Calculated properties

HSE06 hybrid DFT gives FeBi2O6 [Pnnm] (at 20 GPa) a largest atomic spin magnetic moment of 0.998 Bohr magnetons.

r2SCAN+rVV10 gives triclinic ReTe2Cl12 [P-1, no. 2] (uniaxially strained by +2.4% along [001], zero transverse strain) a largest atomic spin magnetic moment of 2.398 Bohr magnetons, a strain energy of 0.811 meV atom⁻¹ and a σ (uniaxial, tension positive) of 0.597 GPa.

SCAN0 gives cubic BaSrLaFeO6 [F-43m, no. 216] (remark: not the ground state) a largest atomic spin magnetic moment of 3.020 Bohr magnetons.

WC gives trigonal CoAs2O6 [P-31m, no. 162] a largest atomic spin magnetic moment of 2.560 Bohr magnetons. Experimentally, it has an ordered moment of 2.66 μB (for Co, low-temperature neutron powder diffraction).

DFT-LDA predicts that trigonal CdNi2Br6 [P-31m, no. 162] has a largest atomic spin magnetic moment of 1.343 Bohr magnetons, a G_VRH of 13.40 GPa, a Hill-averaged Young's modulus of 35.29 GPa, a second-order elastic constant C11 of 83.36 GPa, a second-order elastic constant C12 of 29.60 GPa and a second-order elastic constant C13 of 15.38 GPa.

r2SCAN meta-GGA predicts that Rb3MnO4 [I-42m] (at 0.5 GPa) has a largest atomic spin magnetic moment of 1.697 Bohr magnetons.

HSE06+D3(BJ) predicts that orthorhombic VS3 [Cmcm, no. 63] (with the lattice vectors of NbS3) has a largest atomic spin magnetic moment of 1.182 Bohr magnetons.

DFT (PBEsol) predicts that MnAlBSnO6 [R3] (on the lattice of HgAlBSnO6) has a largest atomic spin magnetic moment of 4.349 Bohr magnetons.

DFT-LDA predicts that NiC2N2SeS [Cm] (spins up-up-down) has a largest atomic spin magnetic moment of 1.148 Bohr magnetons.

DFT-LDA predicts that CsCrSe2 [R-3m] has a largest atomic spin magnetic moment of 2.988 Bohr magnetons.

HSE06 hybrid DFT predicts that monoclinic Mn2RhSe4 [C2/m, no. 12] (spiral magnetic structure, 120° turn angle) has a largest atomic spin magnetic moment of 3.966 Bohr magnetons.

r2SCAN meta-GGA gives trigonal SrMnWO6 [P312, no. 149] a largest atomic spin magnetic moment of 2.645 Bohr magnetons and a m_L (most magnetic element) of -0.019 Bohr magnetons.